First-principles data

PBEsol gives Ti3W2V (P4/mmm, #123) (remark: not the ground state; doubtful) a V/N of 15 A^3/atom.

PBEsol+D3(BJ) gives ordered Cd0.75Zn0.25O (P-43m, #215) a V/N of 15 A^3/atom.

BEEF-vdW predicts that H2Mg2O3 (P-3m1) has a V/N of 9 A^3/atom.

rigid-ion Morse (force field) gives Sc2MgO4 (R3m) a V/N of 13 A^3/atom.

TM gives TaPt3 (Pm-3m, #221) a V/N of 15 A^3/atom. In the lab, TaPt3 (Pmmn) shows a volume of 15.39 Å³/atom (diffraction).

PET-OMat-S (machine-learned potential) gives MgIn2Te4 (P-42m) a V/N of 37 A^3/atom.

MS0 gives TaNbMn (Ima2, #46) a V/N of 16 A^3/atom.

rev-vdW-DF2 gives Pt5GaP (P4/mmm, #123) (-1.5% uniaxial strain along [110]) a V/N of 15 A^3/atom.

HSE06 predicts that Na2TlCl3 (Immm, #71) has a V/N of 27 A^3/atom.

r²SCAN+D3(BJ) predicts that Ta4V4AlSn3 (P2/m) has a V/N of 17 A^3/atom.

optB88-vdW gives MgS (P42/mnm, #136) a V/N of 24 A^3/atom. Experiment gives MgS (Fm-3m) a volume of 17.61 Å³/atom (diffraction).

r2SCAN predicts that BaPdPO6 (P312) has a V/N of 14 A^3/atom.

rev-vdW-DF2 predicts that MgAg2Zn3 (P6/mmm) has a V/N of 17 A^3/atom.

vdW-DF-cx gives monoclinic NiP2 (+1.5% biaxial strain in the (010) plane) a V/N of 15 A^3/atom. Experiment gives unstrained NiP2 (C2/c) a volume of 14.59 Å³/atom (diffraction).

HSE06 gives Sc2Ru3Ga (Cmmm, #65) a V/N of 15 A^3/atom.

TM predicts that YIrAl2 (Cmcm, #63) has a V/N of 19 A^3/atom.

r²SCAN+D3(BJ) predicts that MgCdVO4 (Cm, #8) has a V/N of 12 A^3/atom.

PET-OMAD-S (machine-learned potential) predicts that ordered InP0.2As0.6Sb0.2 (Imm2, #44) has a V/N of 29 A^3/atom.

PBEsol predicts that LiCuGa2Se2S2 (C2, #5) (-1.2% biaxial strain in the (010) plane) has a V/N of 20 A^3/atom.

PBEsol gives Rb4HCl3 (Cmmm, #65) (at 2 GPa) a V/N of 30 A^3/atom.

PBEsol+U gives zinc-blende CdTe (F-43m) a V/N of 34 A^3/atom. Measurements on it find a volume of 34.01 Å³/atom (diffraction).

r2SCAN predicts that Sn2Pb3Si3 (Cmm2, #35) (+1% biaxial strain in the (001) plane) has a V/N of 31 A^3/atom.

HSE12s predicts that In4GaAs3Sb2 (R3m) (at 1.5 GPa) has a V/N of 29 A^3/atom.

PET-MAD-S 1.6 (machine-learned potential) predicts that Ga4Al2As5Sb (P3m1, #156) has a V/N of 24 A^3/atom.

PET-OMat-S (machine-learned potential) predicts that ZnWO4 (I41/a, #88) has a V/N of 12 A^3/atom. As measured, ZnWO4 (P2/c) has a volume of 11.07 Å³/atom (293 K, diffraction).

HSE06 predicts that TiAu2Al (P63/mmc, #194) has a V/N of 17 A^3/atom.

PBEsol gives Y3SnSb4 (Pm-3m, #221) a V/N of 29 A^3/atom.

PBEsol gives ZrGeO4 (I41/a, #88) (+1.6% biaxial strain in the (100) plane) a V/N of 11 A^3/atom. When unstrained ZrGeO4 (I41/a) is measured, the volume is 10.41 Å³/atom (diffraction).

PET-OMat-S (machine-learned potential) gives ZnGaSnBi2Sb (Imm2, #44) a V/N of 34 A^3/atom.

r²SCAN+D4 gives ordered AlP0.6As0.4 (R3m, #160) a V/N of 21 A^3/atom.

PBEsol predicts that RuAl7 (P4/mmm) has a V/N of 15 A^3/atom.

Stillinger-Weber (force field) gives Cd2HgZnSe4 (I-4) a V/N of 26 A^3/atom.